Simulation summary

Compound  Symmetry  System  Method  Result  lab value
Lu2AuO2  I4/mmm  -  r²SCAN+rVV10  average volume per atom 16.4 Å³/atom  -
SrAl2O4  Pnma  on the lattice of CaAl2O4  DFT-PBEsol  calculated electronic band gap 4.54 eV  unstrained SrAl2O4 (P21): band gap 6.5 eV
cadmium sulfate (CdSO4)  Cmcm  -  DFT-r2SCAN  calculated E$_g$^dir 4.405 eV  -
Pt$_3$Cu intermetallic  I4/mmm  -  DFT-r2SCAN  mass per unit volume 18.64 g/cm^3; mean nearest-neighbour (NN) spacing 2.734 Å; length of lattice vector a 3.868 Å; c-axis lattice parameter 7.729 Å; ⟨d$_{NN}$⟩ (Pt site, 12-fold coordination) 2.734 Å  -